We ran GFN1-xTB (tight binding) on A15 columbium and found that its average volume per atom is 20.1 A^3/atom. When Nb (Im-3m) is measured, the volume is 18.07 Å³/atom (diffraction).
We ran PET-OMAD-S (machine-learned potential) on Mg3Pd2Zn in #65 and found that its average volume per atom is 16.0 A^3/atom.
We ran GGA-PBEsol on rock-salt CdTe in Fm-3m and found that its average volume per atom is 26.8 A^3/atom. As measured, CdTe (F-43m) has a volume of 34.01 Å³/atom (diffraction).
When PdS2O5 in C2/c (-1.2% biaxial strain in the (010) plane) is calculated with r2SCAN+rVV10, the average volume per atom is 13.9 A^3/atom.
When Al2TiO5 (dialuminium titanium pentaoxide) in #58 is calculated with HSE, the average volume per atom is 11.7 A^3/atom.
We ran r2SCAN+D3(BJ) on MoNb2S8Ta in #25 (-0.5% axial strain in the [100] direction) and found that its average volume per atom is 19.0 A^3/atom.
When W2Ir3Ru3 in P-3m1 is calculated with r²SCAN, the average volume per atom is 14.2 A^3/atom.
When Ag2Pt4S3Se3 in #156 is calculated with HSE03, the average volume per atom is 20.1 A^3/atom.
We ran r2SCAN+rVV10 on Mo2Se2Te4V in #156 (biaxially strained by -1% in the (0001) plane) and found that its average volume per atom is 24.4 A^3/atom.
When MgIn7 in Fm-3m is calculated with r²SCAN, the average volume per atom is 25.3 A^3/atom.
We ran r²SCAN on Sr4Zr3TiO12 in P4/mmm (at 2 GPa) and found that its average volume per atom is 13.6 A^3/atom.
We ran PET-OMat-S (machine-learned potential) on Zr8In4Al3Ga in I4/mmm and found that its average volume per atom is 20.7 A^3/atom.